Computed values

SnSe in I4/m, (100) surface, 11.4 Å film by GGA-PBEsol => ionisation energy 5.0 eV; vs observed: SnSe (orthorhombic (GeS-type, Pnma)): ionisation energy 4.92 eV ((100) face, XPS secondary cut-off)
MgCd4Se2Te3(010) slab in No. 8, 4.5-Å-thick slab by HISS => ionisation energy 6.4 eV
CaPS3, neutral S_P in a sheet, calculated in a cell of 40 atoms by DFT-LDA (remark: doubtful) => ionisation energy 5.6 eV
ScInS2, (11-20) film, about 7 Å thick (on the ordered crystal's own axes), with O for the outermost S by HSE06 hybrid DFT => ionisation energy 4.8 eV